DFT results

With GFN1-xTB (tight binding), we obtain for S₃Zr [Cmcm] (P = 4.5 GPa) (remark: doubtful: it relaxed to a cell whose proportions differ from the given one's by over 8%) a computed band-gap energy of 0.51 eV. Experimentally, S3Zr (P21/m) at ambient pressure has an optical gap of 2.0 eV (rounded literature value). With DFT-HSE06, we obtain for Ca₂Rh [Fm-3m] a computed band-gap energy of 0.00 eV. With DFT-r2SCAN, we obtain for CdMgSSe [R3m] (uniaxially strained by +1.5% along [0001]) a computed band-gap energy of 1.70 eV. Calculations on AgCu₄Dy [F-43m] (+1% isotropic strain within the (111) plane) with DFT-PBEsol yield a computed band-gap energy of 0.00 eV. With DFT-HSE06, we obtain for MoO₂ [Pbcn] a computed band-gap energy of 0.00 eV. With GW (G₀W₀@r2SCAN), we obtain for Li₃O₄Sb [I4/mmm] a computed band-gap energy of 4.21 eV. With DFT-PBEsol, we obtain for PdS₂ [Pnnm] a computed band-gap energy of 0.00 eV. In the lab, PdS2 (Pbca) shows a band gap of 0.7 eV. Calculations on CoRu₃W [Cm] with vdW-DF yield a computed band-gap energy of 0.00 eV. Calculations on Hf₄MoN₄V [Cm] with DFT-PBEsol yield a computed band-gap energy of 0.00 eV. Calculations on C₆H₈N₂ [P2₁/c] (P = 4.5 GPa) with GW (G₀W₀@r2SCAN) yield a computed band-gap energy of 4.66 eV. Calculations on Y6NiGe2 [P-62m] with DFT-HSE06 yield a computed band-gap energy of 0.00 eV. Calculations on Co2Ni3Pd3 [P2/m] (+1% uniaxial strain along [010]) with DFT-PBEsol yield a computed band-gap energy of 0.00 eV. Calculations on As₃Be₂GePSn [P1] (P = 1 GPa) with GLLB-SC yield a computed band-gap energy of 1.18 eV. Calculations on SeO3 [P-421c] (at 2 GPa) with r2SCAN+D3(BJ) yield a computed band-gap energy of 3.01 eV. With PBEsol+DMFT, we obtain for Al₂Co₃ [P4/mmm] (+1.5% isotropic strain within the (001) plane) a computed band-gap energy of 0.00 eV. Calculations on Bi₂ClS₄Sc [C2/m] with DFT-HSE06 yield a computed band-gap energy of 2.56 eV. With optB88-vdW, we obtain for AlInO₃ [R3c] (-1.5% isotropic strain within the (0001) plane) a computed band-gap energy of 2.69 eV. Calculations on Pb₃SnTe₆Zn₂ [P3m1] with OFR2 yield a computed band-gap energy of 0.00 eV. Calculations on cubic perovskite TlNiF3 [Pm-3m] (-2% biaxial strain in the (110) plane) with DFT-HSE06 yield a computed band-gap energy of 4.33 eV. Calculations on Cd₆Cu [R-3] (in the Ag₆Cu lattice) with DFT-HSE06 yield a computed band-gap energy of 0.00 eV. Calculations on HfP₂Pt₂ [P-3m1] with WC yield a computed band-gap energy of 0.00 eV. Calculations on Cs₂F₆Si [Fm-3m] with DFT-HSE06 yield a computed band-gap energy of 9.39 eV. Calculations on Al₃Ga₅Se₅Te₃ [P3m1] (P = 0.5 GPa) with r2SCAN+D3(BJ) yield a computed band-gap energy of 0.80 eV. Calculations on AgI₅Rb₄ [Immm] with DFT-HSE06 yield a computed band-gap energy of 3.47 eV.